Co4HfSi4Zr in C2/m, no. 12 by PBE → enthalpy of formation -0.77 eV per atom
CdO (cadmium monoxide) in P4/nmm, no. 129 by r2SCAN+rVV10 (remark: doubtful) → density of states within about 0.2 eV of the Fermi energy 0.091 states/eV per atom
BAl2AsSb2 in Cm by MACE-MPA-0 (machine-learned potential) → enthalpy of formation 0.00 eV per atom
AlN (aluminium nitride) in P-6m2, no. 187 by r2SCAN (remark: without LO-TO splitting) → highest phonon wavenumber at q = 0 (without LO–TO splitting) 389 1/cm; vs lab value: AlN (F-43m): highest zone-centre phonon = 646 cm⁻¹ (film, infrared spectroscopic ellipsometry)
Al2Cu3O6Sc in C2/m, no. 12 by SevenNet-0+D3(BJ) (machine-learned potential) → cell volume per atom 10.8 Å³ per atom
S4TaW, two-dimensional crystal by r2SCAN → WF 5.99 eV
monoclinic aluminum orthoniobate, biaxially strained by -4.5% in the (001) plane by PBE → computed band gap 3.71 eV
As2Nb5P4Ta in Imm2, no. 44, +0.5% [001] uniaxial strain by SevenNet-0 (machine-learned potential) → ΔE vs. the undeformed cell 0.180 meV per atom, uniaxial stress σ (positive in tension) 0.672 GPa
CdP2Ti in R3m, no. 160 by HSE06 → computed lowest direct bandgap 1.658 eV
Se2Te5Zn7 in R3m, no. 160 by PET-OMat-S (machine-learned potential) → cell volume per atom 27.9 Å³ per atom
rock-salt SnTe in Fm-3m by MS2 → cell volume per atom 30.8 Å³ per atom; vs lab value: volume = 31.11 Å³/atom (diffraction)
AgNiAl3 in R3m by MACE-MPA-0 (machine-learned potential) → softest optical mode frequency at q = 0 (negative if unstable) 67.91 1/cm